First-principles data

Compound	Symmetry	Case	experimental value	Method	Remark	Electron affinity (EA) [eV]
(11-20) CaGaGeH surface	P3m1, trigonal	10.4 Å film	-	PBE0@PBE	-	3.07
(001) GeSiO4 surface	P2/c, monoclinic	4.7 Å film	-	RPBE	-	4.11
3R-molybdenum ditelluride	-	free-standing 2D crystal, 2 layers	MoTe2 (P63/mmc): electron affinity 4.14 eV (film, 5.6 nm, UPS valence edge combined with the Tauc gap)	rVV10	doubtful	4.07
(110) gallium phosphide surface	-	11.7 Å film	electron affinity 3.74 eV ((110) face, photoemission ionisation energy less the band gap)	DFT-PBEsol	-	4.22